{"formula": "BiSbSeTe2", "sg": "P2/m", "xc": "PET-OMAD-S+D3(BJ) (machine-learned potential)", "volume [Å³/atom]": 28.9}
{"formula": "tetragonal Rb2TlPO4", "sg": "I-42m, No. 121", "xc": "HSEsol", "volume [Å³/atom]": 19.1}
{"formula": "orthorhombic ordered In0.5Ga0.5", "sg": "Cmcm, No. 63", "xc": "GAM", "remark": "doubtful: it relaxed to a cell whose proportions differ from the given one's by over 8%", "volume [Å³/atom]": 23.3}
{"formula": "tetragonal NaGaSnO4", "sg": "I-4, No. 82", "xc": "PET-OMAD-S (machine-learned potential)", "volume [Å³/atom]": 16.0}
{"formula": "rhombohedral ScZnAlO4", "sg": "R3m, No. 160", "case": "uniaxial strain ε = -3.6% along [0001]", "xc": "r²SCAN", "volume [Å³/atom]": 10.7}
{"formula": "orthorhombic Ta7Mo", "sg": "Cmmm, No. 65", "xc": "r²SCAN", "volume [Å³/atom]": 17.7}
{"formula": "cubic ordered In0.25Al0.75As", "sg": "P-43m, No. 215", "case": "uniaxial strain ε = +0.8% along [001]", "xc": "PET-MAD-S 1.6 (machine-learned potential)", "volume [Å³/atom]": 24.3}
{"formula": "tetragonal Ag2ZnTiTe4", "sg": "I-4, No. 82", "xc": "HSE", "volume [Å³/atom]": 31.1}
{"formula": "orthorhombic K2AuBr2Cl2", "sg": "Cmmm, No. 65", "case": "under biaxial strain of -1% in the (001) plane", "xc": "r²SCAN+D4+SOC", "volume [Å³/atom]": 30.4}
{"formula": "trigonal Mo3SSe2Te3", "sg": "P3m1, No. 156", "xc": "r²SCAN+rVV10", "volume [Å³/atom]": 22.6}
{"formula": "orthorhombic TlInZnSiTe4", "sg": "I222, No. 23", "xc": "GGA-PBEsol", "volume [Å³/atom]": 28.6}
{"formula": "tetragonal HgTe", "sg": "P4_2/mnm, No. 136", "xc": "HSE", "volume [Å³/atom]": 37.5, "experiment": "HgTe (F-43m): volume 33.85 Å³/atom (diffraction)"}
{"formula": "VCu7", "sg": "Fm-3m", "xc": "HISS", "volume [Å³/atom]": 12.7}
{"formula": "monoclinic KRbLaYTe4", "sg": "P2/m, No. 10", "xc": "LDA", "volume [Å³/atom]": 35.5}
{"formula": "tetragonal Ga4PAs2Sb", "sg": "I-4, No. 82", "xc": "r²SCANh", "volume [Å³/atom]": 23.3}
{"formula": "rhombohedral GaAlB2N4", "sg": "R3m, No. 160", "case": "5 GPa", "xc": "r²SCAN", "volume [Å³/atom]": 8.2}